At the CHGNet 0.3.0 (machine-learned potential) level, In2AlP3 (P-3m1) shows a mean atomic volume of 19.9 A^3/atom.
At the MACE-MPA-0 (machine-learned potential) level, monoclinic KSe4TeTl (Cm, no. 8) shows a mean atomic volume of 31.8 A^3/atom.
At the MACE-MPA-0 (machine-learned potential) level, HfTi2Cr (Immm) shows a mean atomic volume of 16.7 A^3/atom.
According to SOGGA11, cubic antiperovskite Ca3GeO (Pm-3m) (at 4 GPa) has a mean atomic volume of 21.0 A^3/atom. In experiments on Ca3GeO (Pm-3m) at ambient pressure, the volume is 21.14 Å³/atom (diffraction).
According to DFT-PBEsol, orthorhombic BTi (Pnma, no. 62) has a mean atomic volume of 10.4 A^3/atom. In experiments on BTi (Pnma), the volume is 10.67 Å³/atom (diffraction).
At the r2SCAN+SOC level, orthorhombic N4TaTiV2 (Pmm2, no. 25) shows a mean atomic volume of 9.4 A^3/atom.
At the DFT-r2SCAN level, Pt5PdSi3 (Amm2) shows a mean atomic volume of 14.5 A^3/atom.
According to DFT (LDA), rhombohedral Te2Zr (R-3m, no. 166) (under biaxial strain of +1% in the (0001) plane) has a mean atomic volume of 29.5 A^3/atom.
According to DFT-PBEsol, tetragonal MoSi2V2 (P4/mbm, no. 127) has a mean atomic volume of 13.2 A^3/atom.
At the PET-OMat-S (machine-learned potential) level, tetragonal C3Nb2Ta (P4/nmm, no. 129) shows a mean atomic volume of 11.4 A^3/atom.
At the DFT-HSE06 level, orthorhombic AsSc4Se3 (Cmmm, no. 65) (under biaxial strain of +1% in the (001) plane) shows a mean atomic volume of 20.5 A^3/atom.
At the DFT (LDA) level, tetragonal As4Pd4Zr3 (I-42m, no. 121) shows a mean atomic volume of 19.6 A^3/atom.
At the DFT-PBEsol level, La4Zn4AsP3 (Imm2) shows a mean atomic volume of 20.5 A^3/atom.
According to PET-MAD-S 1.6 (machine-learned potential), rhombohedral Cl6CsNa2Rh (R-3, no. 148) (at 4 GPa) has a mean atomic volume of 25.0 A^3/atom.
According to r2SCAN+rVV10, tetragonal GaPW2 (P4mm, no. 99) has a mean atomic volume of 14.4 A^3/atom.
At the DFT (LDA) level, tetragonal NiSiZr (P4/nmm, no. 129) shows a mean atomic volume of 14.5 A^3/atom.
At the PET-OMat-S (machine-learned potential) level, trigonal BaO6PtS (P312, no. 149) shows a mean atomic volume of 14.0 A^3/atom.
At the HISS level, orthorhombic AlCuMg (Imma, no. 74) shows a mean atomic volume of 15.9 A^3/atom.
At the r2SCAN+SOC level, tetragonal As4BeSi2Zn (I-4, no. 82) shows a mean atomic volume of 20.2 A^3/atom.
According to PET-OMat-S+D3(BJ) (machine-learned potential), hexagonal BaHMgP (P63mc, no. 186) has a mean atomic volume of 22.5 A^3/atom.
According to DFT-r2SCAN, trigonal AlAsGaN (P3m1, no. 156) has a mean atomic volume of 16.6 A^3/atom.
According to HSE12s, orthorhombic FeMnSi8 (Cmmm, no. 65) (remark: doubtful: the cell isn't fully relaxed) has a mean atomic volume of 14.2 A^3/atom.
At the PET-OMat-S (machine-learned potential) level, monoclinic AlLaTe2 (Pm, no. 6) shows a mean atomic volume of 29.5 A^3/atom.
At the PET-OMat-S+D3(BJ) (machine-learned potential) level, monoclinic As3Cd2PSn2 (C2, no. 5) shows a mean atomic volume of 27.5 A^3/atom.
According to MACE-MPA-0 (machine-learned potential), SrPbAlNbO6 (F-43m) has a mean atomic volume of 12.4 A^3/atom.
According to DFT-PBEsol, FeSi (Pm-3m) has a mean atomic volume of 10.2 A^3/atom.
At the DFT-HSE06 level, tetragonal B2PtRh (I-4m2, no. 119) (at 4.5 GPa) shows a mean atomic volume of 13.0 A^3/atom.
At the HISS+SOC level, tetragonal F4La2S2Sr (I4/mmm, no. 139) (under biaxial strain of -1% in the (001) plane) shows a mean atomic volume of 17.8 A^3/atom.
At the MACE-MPA-0 (machine-learned potential) level, rhombohedral CdIn2O6Si (R3, no. 146) shows a mean atomic volume of 11.8 A^3/atom.
At the DFT (LDA) level, Mg3Zn3S2Se2Te2 (P1) shows a mean atomic volume of 24.5 A^3/atom.
According to DFT (LDA), rhombohedral As2Se3 (R-3m, no. 166) has a mean atomic volume of 21.7 A^3/atom. In the lab, As2Se3 (P21/c) shows a volume of 25.93 Å³/atom (diffraction).
At the r2SCAN+rVV10 level, monoclinic Cl5GaNa4 (C2/m, no. 12) shows a mean atomic volume of 22.7 A^3/atom.